Calculated properties

| compound | space group | system | observed | method | remark | result |
|---|---|---|---|---|---|---|
| C10H9BrN2O | P-1 | - | - | rVV10 | - | calculated minimum vertical band gap 2.835 eV |
| In3Al2N2P3 | R3m | - | - | r2SCAN meta-GGA | - | unit cell dimension a 3.791 angstrom; c 46.45 angstrom; crystal density 4.476 g/cm3; average nearest-neighbour interatomic distance 2.215 angstrom |
| TiSHBr | R3m | - | - | rVV10 | - | bulk modulus K 49 GPa |
| Na5InF8 | R-3m | - | - | r2SCAN meta-GGA | - | unit cell dimension a 6.539 angstrom; c 16.51 angstrom; crystal density 3.110 g/cm3; average nearest-neighbour interatomic distance 2.130 angstrom |
| TiNi4In3 | I4/mmm | - | - | AM05 | - | calculated bandgap 0.0 eV |
| AgAl2AsSe2 | I-4m2 | - | - | DFT (PBEsol) | - | bulk modulus K 65 GPa |
| Na2TlAsO4 | I-42m | - | - | HSE06 hybrid DFT | - | crystal density 5.081 g/cm3; average nearest-neighbour interatomic distance 2.002 angstrom; unit cell dimension a 5.749 angstrom; c 7.699 angstrom; mean bond length between the As site and its 4 nearest neighbours 1.702 angstrom |
| zinc sulfide (ZnS) | P63mc | pressurized to 5 GPa | ZnS (16-layer polytype, P63mc) at ambient pressure: a = 3.82, c = 50.08 Å (diffraction); ZnS (α, P63mc) at ambient pressure: density 3.98 g/cm³ (300 K) | r2SCAN meta-GGA | - | unit cell dimension a 3.738 angstrom; c 48.87 angstrom; crystal density 4.377 g/cm3; average nearest-neighbour interatomic distance 2.289 angstrom; minimum distance from Zn to its nearest neighbors 2.288 angstrom; distance from zinc to the furthest atom in its first coordination sphere 2.295 angstrom |
| zirconium diiodide (ZrI2) | P-3m1 | - | ZrI2 (α (β-MoTe2 type), P21/m): band gap 0.1 eV (approximate, electrical) | HSE06+D3(BJ) | - | calculated bandgap 0.0 eV |
| RbCl2 | I4/mmm | -1.5% (110) biaxial strain | - | HISS | - | calculated minimum vertical band gap 5.140 eV; harmonic mean of the directional hole effective masses 1.702 m_0; strain energy Es 1.233 meV/atom; half-trace of the in-plane stress tensor (compression negative) -0.341 GPa |
| NbMo2CrN2 | P4mm | - | - | r2SCAN meta-GGA | doubtful | net magnetization 0.4 Bohr magnetons per atom |
| Ti3Ni13 | P-6m2 | - | - | MACE-MPA-0 (machine-learned potential) | - | c44 67.92 GPa; Poisson's ratio (Voigt–Reuss–Hill average) 0.308; longitudinal acoustic velocity (polycrystalline average) 5.980 km/s; shear sound speed (polycrystalline) 3.151 km/s; elastic Debye temperature θD 463.9 K |
| RhSn2 | I4/mcm | +2% biaxial strain in the (001) plane | unstrained RhSn2 (C16, I4/mcm): band gap 0 eV (a metal, no gap) | MGGAC | - | calculated bandgap 0.0 eV |
| KFeAlH6 | P312 | - | - | DFT-LDA | doubtful: it includes the strain energy of another functional's geometry | ΔHf -0.4 eV atom⁻¹ |
| CoNi3Se4 | P-43m | -0.5% (110) biaxial strain | - | PBEsol+DMFT | - | calculated bandgap 0.0 eV |
| beta-krypton difluoride | - | pressurized to 2 GPa | KrF2 (P42/mnm) at ambient pressure: a = 4.585, c = 5.827 Å (193 K); KrF2 (solid) at ambient pressure: density 3.24 g/cm³ (tetragonal, calculated from lattice constants, X-ray) | HSE06+D3 | - | unit cell dimension a 4.465 angstrom; c 5.584 angstrom; crystal density 3.634 g/cm3; average nearest-neighbour interatomic distance 1.871 angstrom; minimum distance from Kr to its nearest neighbors 1.871 angstrom; distance from krypton to the furthest atom in its first coordination sphere 1.871 angstrom |